At the PBEsol level, YNbTe2 [P-3m1] shows a calculated band-gap energy of 0.00 eV.
According to GLLB-SC, ZrTiO4 [Pc] has a calculated band-gap energy of 5.22 eV. Measurements on ZrTiO4 (alloy, Pbcn) find a band gap of 3.65 eV (diffuse reflectance at room temperature).
At the r2SCAN level, GeSSe [P3m1] shows a calculated band-gap energy of 0.00 eV.
According to PBEsol, rutile SnO2 [P42/mnm] has a calculated band-gap energy of 1.13 eV. Measurements on it find a band gap of 3.54 eV (tetragonal, 300 K).
At the mBJ level, Pb2TiSnO6 [P4/mmm] shows a calculated band-gap energy of 2.44 eV.
According to HSE06@PBE, H2CdO2 [P-3m1] (+1% biaxial strain in the (0001) plane) has a calculated band-gap energy of 3.25 eV. Measurements on H2CdO2 (P-3m1) find a band gap of 4.45 eV (nanostructure, 40 nm, optical absorption).
At the LDA level, AgCuAl2 [P-6m2] shows a calculated band-gap energy of 0.00 eV.
At the GFN1-xTB (tight binding) level, W2Mo2S5Se3 [Cm] (+2.25% shear strain between [001] and [010]) shows a calculated band-gap energy of 1.37 eV.
At the PBE level, W3ReS8 [Pmm2] shows a calculated band-gap energy of 0.00 eV.
According to r2SCAN, half-Heusler ScPtSb has a calculated band-gap energy of 0.73 eV.
According to PBE0@PBE, a 2D sheet of AuAlSe2 (+0.75% biaxial strain in its plane) has a calculated band-gap energy of 2.02 eV.
According to B3LYP+D4, CaZnO2 [P3m1] has a calculated band-gap energy of 3.65 eV.
At the PBE level, W2MoO9 [Cmmm] (+1% uniaxial strain along [010]) (remark: doubtful: the gap is so narrow that the bands may be crossed or inverted) shows a calculated band-gap energy of 0.13 eV.
At the PBEsol level, K4ZnP2 [R-3m] (-0.5% biaxial strain in the (0001) plane) shows a calculated band-gap energy of 1.01 eV.
According to HSE06@PBE, Mg3ZnO4 [Pmmm] (+3.38% shear strain between [001] and [100]) has a calculated band-gap energy of 4.65 eV.
At the PBEsol level, CaTaO3 [Pm-3m] (+0.75% uniaxial strain along [110]) shows a calculated band-gap energy of 0.00 eV.
According to PBE, delafossite ScCuO2 [R-3m] (+2.4% uniaxial strain along [0001], other dimensions held) has a calculated band-gap energy of 2.20 eV. When unstrained ScCuO2 (3-layer polytype, R-3m) is measured, the optical gap is 3.88 eV (powder, UV-vis absorption spectra).
At the PBE level, Cu2HgSiSe4 [I-4] (-2.4% biaxial strain in the (001) plane, other dimensions held) (remark: doubtful: the gap is so narrow that the bands may be crossed or inverted) shows a calculated band-gap energy of 0.08 eV.
According to optB88-vdW, KLaTi2O6 [I-42m] has a calculated band-gap energy of 1.93 eV.
At the PBE level, InAl2NP2 [I-4m2] (on the lattice of InAl2NAs2) shows a calculated band-gap energy of 0.18 eV.
According to PBEsol, Pt3Fe [Cmmm] (+4.5% biaxial strain in the (001) plane, other dimensions held) has a calculated band-gap energy of 0.00 eV.
At the PBEsol level, In2ScGaO6 [P-6m2] (on the lattice of In2ScAlO6) shows a calculated band-gap energy of 2.03 eV.
At the MS2 level, C54 TiSi2 [Fddd] (+2.25% biaxial strain in the (001) plane) shows a calculated band-gap energy of 0.00 eV. In experiments on unstrained TiSi2 (face-centred orthorhombic, Fddd), the band gap is 0 eV (a metal, no gap).
According to PBE0@PBE, MgLa2GeO6 [P4/mmm] has a calculated band-gap energy of 5.47 eV.
According to r2SCAN, Ti3Zn [Pm-3m] has a calculated band-gap energy of 0.00 eV.
According to PBE, c-Si has a calculated band-gap energy of 0.58 eV. In the lab, it shows a band gap of 1.12 eV (adamantine, 300 K).
At the HSE06+D3(BJ) level, In5P2As2Sb [I-4m2] shows a calculated band-gap energy of 0.59 eV.
According to LDA, Ti12In2SnSi [P-6m2] has a calculated band-gap energy of 0.00 eV.
At the PBE level, BC2N [Pmm2] (+4.5% uniaxial strain along [010]) shows a calculated band-gap energy of 1.34 eV. In the lab, unstrained BC2N (phase not stated) shows a band gap of 2.0 eV.
At the LDA level, SrCaTiSnO6 [I-4] (-1.5% biaxial strain in the (100) plane) shows a calculated band-gap energy of 2.84 eV.
According to WC, a 2D sheet of CaZnCl4 (+3% biaxial strain in its plane) has a calculated band-gap energy of 3.73 eV.
According to TPSS, CdHgTe2 [P3m1] (+1% biaxial strain in the (0001) plane) has a calculated band-gap energy of 0.00 eV.